DFT results

compound; symmetry; case; experiment; method; remark; result
In5Ga3O12; P1, No. 1; +1% biaxial strain in the (001) plane; -; LDA; -; calculated minimum direct energy gap 0.957 eV
2H-WSe2; -; -; smallest direct gap = 1.73 eV (2H); B3LYP; -; calculated minimum direct energy gap 2.584 eV
HfWCAl; R3m; -; -; PBEsol; -; "DOS within ~0.2 eV of E_F 0.443 states/eV per atom; average Fermi velocity 4.050 10⁵ m/s"
Cd2AsBr; -; isolated sheet, +1.6% uniaxial strain in its plane, at right angles to a shortest lattice vector; -; PBE; doubtful: the k-mesh, or the interpolation on it, may be too coarse; "E_strain 0.286 meV atom⁻¹; σ_2D (uniaxial, tensile positive) 0.328 N/m"
kesterite Cu2ZnGeSe4; -; -2.25% biaxial strain in the (001) plane, other dimensions held; unstrained Cu2ZnGeSe4 (I-4): band gap = 1.38 eV (powder, diffuse reflectance); PBE; -; calculated energy gap 0.3 eV
K2HgO2; I4/mmm; -1% biaxial strain in the (110) plane; unstrained K2HgO2 (I4/mmm): volume = 21.42 Å³/atom (diffraction); PBE; -; atomic volume 21 Å^3/atom
MoP; Fm-3m, No. 225; -; -; WC; -; "DOS within ~0.2 eV of E_F 1.177 states/eV per atom; average Fermi velocity 3.987 10⁵ m/s"
AlB3N4; Pmm2, No. 25; -; -; GFN1-xTB (tight binding); doubtful: it relaxed to a cell whose proportions differ from the given one's by over 8%; atomic volume 12 Å^3/atom
RuNi2Ge; Fm-3m, No. 225; on the lattice of RuNi2Cd; -; MS2; -; "DOS within ~0.2 eV of E_F 1.114 states/eV per atom; average Fermi velocity 2.890 10⁵ m/s; electron spin polarization in an energy window around E_F -36.36 %; max. atomic spin moment m_s 1.308 μ_B"
Zr3Te2S; R32, No. 155; +1.6% biaxial strain in the (0001) plane; -; r2SCAN; -; atomic volume 23 Å^3/atom
normal spinel Mg2TiO4; Fd-3m; -; density = 3520 kg/m³ (cubic), a = 8.45 Å (H1_1 (spinel type), diffraction); PBE; -; "mass per unit volume 3.527 g/cc; average nearest-neighbor distance ⟨d_NN⟩ 1.925 angstrom; unit cell dimension a 8.455 angstrom; average Ti-site bond length (4 nearest neighbors) 1.854 angstrom"
YAlSe3; P63/mmc; -; -; LDA; -; calculated energy gap 0.0 eV
SrTiO3; P4mm; -; SrTiO3 (cubic perovskite, Pm-3m): highest zone-centre phonon = 544 cm⁻¹ (single crystal, 300 K, infrared ellipsometry); rigid-ion Morse (force field); "doubtful; without LO-TO splitting"; maximum zone-center phonon frequency (no LO-TO splitting) 689 cm⁻¹
LaAlSe3; R-3c, No. 167; -; -; AM05; -; calculated minimum direct energy gap 0.705 eV
TiTa2NbC4; R3m, No. 160; -; -; rev-vdW-DF2; doubtful: it includes the strain energy of another functional's geometry; ΔE_f -0.8 eV per atom
Ge3As4; P31c, No. 159; -; -; r2SCAN; -; atomic volume 25 Å^3/atom
InAlP2; P-4m2, No. 115; +2% biaxial strain in the (001) plane; -; GFN1-xTB (tight binding); -; "E_strain 4.657 meV atom⁻¹; ⟨σ_∥⟩ (tension positive) 1.529 GPa"
pyrite-type RuS2; -; at 9 GPa; -; PET-OMAD-S+D3(BJ) (machine-learned potential); without LO-TO splitting; maximum zone-center phonon frequency (no LO-TO splitting) 469 cm⁻¹
TiNbN2; P4/mmm, No. 123; -; -; LDA; doubtful: it includes the strain energy of another functional's geometry; ΔE_f -1.8 eV per atom
4H-SiC; P63mc, No. 186; -; SiC (24-layer polytype, R3m): volume = 10.37 Å³/atom (diffraction); revPBE; -; atomic volume 11 Å^3/atom
In4Se3S; P3m1, No. 156; -; -; r2SCAN+D3(BJ); -; "unit cell dimension a 3.984 angstrom; unit-cell parameter c 16.79 angstrom; mass per unit volume 5.238 g/cc; average nearest-neighbor distance ⟨d_NN⟩ 2.614 angstrom"
YFe6Ge6; Cmcm, No. 63; -; -; PBE; -; atomic volume 14 Å^3/atom
MgZnO2; R-3m, No. 166; +3% uniaxial strain along [11-20]; -; PBEsol; -; static relative permittivity 19
As2Se3; -; sheet, -1.2% uniaxial strain in its plane, at right angles to a shortest lattice vector; -; PBEsol; -; calculated minimum direct energy gap 0.832 eV
CaCdCl4; -; sheet; -; revPBE+D3; -; CBM depth below vacuum 4.0 eV
Hf4CdSnC2; P-6m2, No. 187; -; -; SevenNet-l3i5 (machine-learned potential); -; atomic volume 18 Å^3/atom
Ti4S2Se3Te3; P3m1, No. 156; -; -; rVV10; -; ΔE_f -0.9 eV per atom
HfO2; P42/nmc, No. 137; +3% uniaxial strain along [001], other dimensions held; -; PBEsol; -; "average nearest-neighbor distance ⟨d_NN⟩ 2.048 angstrom; shortest Hf–neighbor distance in the first coordination shell 2.048 angstrom; maximum first-shell bond length around hafnium 2.048 angstrom"
Zn4S3Se; P3m1, No. 156; -2% uniaxial strain along [11-20]; -; PBEsol; -; atomic volume 20 Å^3/atom
calcite-type GaBO3; R-3c; +1.2% biaxial strain in the (0001) plane; -; PBEsol; doubtful; m_h* (harmonic average over directions) 1.422 m0
BaSrHf2O6; P4/mmm, No. 123; +2.25% shear strain between [001] and [110]; -; r2SCAN; doubtful; m_h* (harmonic average over directions) 1.258 m0
Pb2SSe; R-3m, No. 166; +2% biaxial strain in the (11-20) plane; unstrained PbS0.5Se0.5 (alloy, Fm-3m): band gap = 0.33 eV (300 K); HSE06; -; calculated minimum direct energy gap 0.989 eV